Calculated properties

hexagonal Y2TeSeH2 (space group P-6m2) by LDA => computed band gap 1.37 eV
orthorhombic In2Ga4PAs5 (space group Pmm2) by B3LYP (remark: without LO-TO splitting) => highest zone-center phonon 340 cm-1
BaCa2La (space group P4/mmm) by HSE06 => density of states within about 0.2 eV of the Fermi level 0.916 states/eV per atom, mean Fermi velocity 2.434 10⁵ m/s
orthorhombic Ti2GaGe3 (space group Amm2), (001) plane strained biaxially by +2.4%, remaining dimensions unchanged by PET-OMAD-S (machine-learned potential) (remark: without LO-TO splitting) => highest zone-center phonon 255 cm-1
tetragonal RbCsMgBr4 (space group I4mm) by r²SCAN (remark: doubtful) => hole mass (harmonic mean over directions) 1.573 m_e
MnP-type nickel monogermanide, (010) plane strained biaxially by +1.6%, remaining dimensions unchanged by PBEsol (remark: without LO-TO splitting) => highest zone-center phonon 264 cm-1
tetragonal ordered ZnS0.25Se0.75 (space group I-42m), uniaxially strained by -1% along [001] by Stillinger-Weber (force field) => energy relative to the unstrained cell 0.485 meV/atom, uniaxial stress, positive in tension -0.694 GPa
tetragonal NaLiCuPS4 (space group I-4) by HSEsol => bulk modulus 43 GPa
orthorhombic Ti2TaPd3Ge3 (space group Amm2) by r²SCAN+SOC => density of states within about 0.2 eV of the Fermi level 0.464 states/eV per atom
CaAgSb (space group F-43m) by r²SCAN-L => formation energy -0.69 eV/atom
monoclinic KMgCuS2 (space group P2/c) by DD-RSH-CAM => computed smallest direct gap 4.961 eV
orthorhombic diphosphorus trisulfide (space group Pnma) by PBEsol+D3(BJ) => hole mass (harmonic mean over directions) 0.676 m_e
trigonal NaAgPtF6 (space group P312) by HSE06 => lattice constant a 5.893 Å, density 5.128 g/cm³, mean distance to the nearest neighbour 2.055 Å
Hf3MoSSe5Te2 (space group Pm) by HSE06 => computed band gap 0.00 eV
Cs2SeCl4Br2 (space group I4/mmm), -1.5% biaxial strain in the (001) plane by PET-OMat-S (machine-learned potential) => volume 34.8 Å³/atom
Pd3Zn (space group I4/mmm) by optB88-vdW => lowest optical phonon at the zone centre (negative if imaginary) 119.3 cm⁻¹
Eu2FeH6 (space group Fm-3m), -1% biaxial strain in the (001) plane by N12 (remark: without LO-TO splitting) => highest zone-center phonon 1570 cm-1
hexagonal ScP2 (space group P6/mmm) by AM05 => density of states within about 0.2 eV of the Fermi level 0.479 states/eV per atom, mean Fermi velocity 8.126 10⁵ m/s
hexagonal BaMgOPo (space group P63mc) by r²SCAN+D4 => volume 28.3 Å³/atom
InAl7N5AsP2 (space group Pm) by SOGGA11 (remark: without LO-TO splitting) => highest zone-center phonon 725 cm-1
monoclinic N2S3O2 (space group C2/c) by r²SCAN+D3(BJ) => volume 16.9 Å³/atom
orthorhombic Mg2CuGa3 (space group Pmm2) by HSE12+SOC => volume 17.5 Å³/atom
tetragonal NbPdZn2 (space group P4/mmm) by PBEsol (remark: doubtful: it relaxed to a cell whose proportions differ from the given one's by over 8%) => bulk modulus 162 GPa
tetragonal ordered BeS0.5Se0.5 (space group I-42d) by GLLB-SC => hole mass (harmonic mean over directions) 0.617 m_e
rhombohedral ordered Cd0.75Hg0.25Se0.25Te0.75 (space group R3m) by PET-OMAD-S (machine-learned potential) (remark: without LO-TO splitting) => highest zone-center phonon 167 cm-1
AlB2-type magnesium diboride (space group P6/mmm) by r²SCAN => lattice constant a 3.066 Å, lattice constant c 3.519 Å, density 2.662 g/cm³, mean distance to the nearest neighbour 2.012 Å [experimental value: a = 3.083, c = 3.521 Å (AlB2 type), density 2.63 g/cm³ (hexagonal, theoretical density)]
MnRu3Sn8 (space group P422) by r²SCAN (remark: doubtful: the cell and its end members may not have kept one structure) => energy of mixing from MnSn2 and RuSn2 in the I4/mcm structure -30.50 meV/atom
triclinic ordered InAl0.5Ga0.5BP3 (space group P1) by r²SCAN (remark: without LO-TO splitting) => highest zone-center phonon 690 cm-1
rhombohedral HgBe3S3Se (space group R3m), uniaxially strained by -1% along [11-20] by PBEsol (remark: doubtful) => mean electronic relative permittivity 6.634, long-wavelength refractive index (mean over directions) 2.576
NiAs-type magnesium telluride (space group P63/mmc) by SevenNet-l3i5 (machine-learned potential) => volume 26.7 Å³/atom [experimental value: MgTe (P63mc): volume 32.42 Å³/atom (diffraction)]
tetragonal YScV2O8 (space group I-4), -1.5% biaxial strain parallel to (001) by MS-PBEl => energy relative to the unstrained cell 5.124 meV/atom, mean in-plane stress, positive in tension -4.518 GPa
kesterite-type Cu2ZnGeTe4 by r²SCAN => volume 27.2 Å³/atom